Computed values

With DFT (PBEsol), we obtain for Li4ZnCdCl8 (F-43m) a crystal density of 2.872 g/cm³, a ⟨d$_{NN}$⟩ of 2.405 Å, an a-axis lattice constant of 10.42 Å, an avg. distance from Zn to its 4 NNs of 2.291 Å and an avg. distance from Cd to its 4 NNs of 2.444 Å.
Calculations on a nanosheet of rhombohedral germanium monoselenide (2L) with HSE06@PBE yield a calculated direct gap E$_g$,dir of 2.138 eV. Experiment gives GeSe (Pnma) a smallest direct gap of 1.52 eV (nanostructure, 4 layers, diffuse reflectance).
With DFT (PBEsol), we obtain for the $\mathrm{Al_{Si}}$[0] defect in Ba$_3$Al$_2$Si$_2$ (Immm) (supercell of 35 atoms) an average outward displacement of the defect's nearest neighbors of 0.058 Å and a displacement d$_{max}$ of the most displaced host atom of 0.073 Å.
With r2SCAN+rVV10, we obtain for a WMoN$_2$(11-20) slab (P3m1) (8.7-Å-thick slab) a surface energy of 1.6 J m⁻².